Calculated properties

With hybrid DFT (HSE06), we obtain for trigonal TlAg₃Se₂ in P3̄m1, No. 164 a calculated band gap of 2.0 eV. With r²SCANh, we obtain for chalcopyrite beryllium silicon nitride a calculated band gap of 4.9 eV. In the lab, AgF (Fm-3m) shows a band gap of 2.8 eV (4.8 K). Calculations on AgF in C2/c with hybrid DFT (HSE06) yield a calculated band gap of 1.2 eV. With r²SCAN+rVV10, we obtain for orthorhombic CsRb₃S₂ in Pmc2₁, No. 26 a calculated band gap of 2.7 eV. Calculations on Ba2FeZrO6 in R-3m with r²SCAN+U yield a calculated band gap of 0.7 eV. Calculations on trigonal KAu₃Te₂ in P3̄m1, No. 164 with hybrid DFT (HSE06) yield a calculated band gap of 1.3 eV. With r²SCAN+rVV10, we obtain for rhombohedral Pb₃Bi₂Te₂Se₄ in R3̄m, No. 166 a calculated band gap of 0.6 eV. Calculations on NaCo2Te2 in I4/mmm with DFT (r2SCAN) yield a calculated band gap of 0.0 eV. With DFT (r2SCAN), we obtain for tetragonal Ba₄MnO₄N in P4/nmm, No. 129 a calculated band gap of 0.7 eV. With HSE06+D3, we obtain for orthorhombic FeCl₂·2H₂O in Immm, No. 71 a calculated band gap of 4.0 eV. Calculations on CsPbBi in C2221 with HSE06 with spin-orbit coupling yield a calculated band gap of 0.9 eV. Calculations on tetragonal Sc₄OsSnBi₂ in P4/mmm, No. 123 with DFT (r2SCAN) yield a calculated band gap of 0.0 eV. Experimentally, CdSe (F-43m) has a band gap of 1.7 eV (sphalerite, 300 K, direct). With hybrid DFT (HSE06), we obtain for sphalerite-type cadmium selenide a calculated band gap of 1.5 eV. With r²SCAN+rVV10, we obtain for orthorhombic K₄PdSe₅ in Pmma, No. 51 a calculated band gap of 0.8 eV. Measurements on SrFeO3 (Pm-3m) find a band gap of 0.0 eV (film, ellipsometry). Calculations on cubic perovskite SrFeO3 in Pm-3m with DFT-PBE yield a calculated band gap of 0.0 eV. Calculations on triclinic Hf₄Ta₂O₁₃ in P1̄, No. 2 with DD-r²SCANH with spin-orbit coupling yield a calculated band gap of 5.7 eV. With DFT (LDA), we obtain for rhombohedral Be₃Al₂Si₅C₈ in R3m, No. 160 a calculated band gap of 0.2 eV. Calculations on tetragonal RbY₄Se₄ in I4/mmm, No. 139 with DFT (r2SCAN) yield a calculated band gap of 0.0 eV. Calculations on tetragonal tantalum oxytrifluoride in P4̄, No. 81 with hybrid DFT (HSE06) yield a calculated band gap of 6.3 eV. Measurements on CuInS2 (I-42d) find a band gap of 1.53 eV (bulk). Calculations on chalcopyrite CuInS2 in I-42d with r²SCANh yield a calculated band gap of 1.1 eV. Calculations on Tl2ZnI4 in P21 with hybrid DFT (HSE06) yield a calculated band gap of 3.5 eV. In the lab, Hg2GeTe4 (I-4) shows a band gap of 0.4 eV (polycrystal, Goldsmid-Sharp estimate from the measured Seebeck maximum). Calculations on Hg2GeTe4 in I-4 with hybrid DFT (HSE06) yield a calculated band gap of 0.8 eV. With hybrid DFT (HSE06), we obtain for orthorhombic RbCaBi in Pnma, No. 62 a calculated band gap of 1.3 eV. Calculations on hexagonal ScNiSn in P6₃mc, No. 186 with DFT (r2SCAN) yield a calculated band gap of 0.0 eV. With hybrid DFT (HSE06), we obtain for tetragonal BeGeAs₂ in I4̄2d, No. 122 a calculated band gap of 1.3 eV. Calculations on tetragonal LiMgTi₄Pd₄ in P4/mmm, No. 123 with DFT (r2SCAN) yield a calculated band gap of 0.0 eV. Measurements on BaCuSF (P4/nmm) find a band gap of 3.2 eV (optical measurement). With DD-RSH-CAM with spin-orbit coupling, we obtain for tetragonal barium copper sulfur fluoride in P4/nmm, No. 129 a calculated band gap of 3.8 eV. With GW (G₀W₀@r²SCAN), we obtain for tetragonal TlAuCl₂ in I4/mcm, No. 140 (start: r²SCAN) a calculated band gap of 2.8 eV. Calculations on rhombohedral LiSiBO₄ in R3, No. 146 with DD-r²SCANH yield a calculated band gap of 10.5 eV. Calculations on K2IBr in Fm-3m with r²SCAN+rVV10 yield a calculated band gap of 4.4 eV. With r²SCAN+U, we obtain for Co3Si4O12 in C2 a calculated band gap of 1.2 eV. With r²SCAN+U, we obtain for Ca2MnPoO6 in P21/m a calculated band gap of 0.0 eV.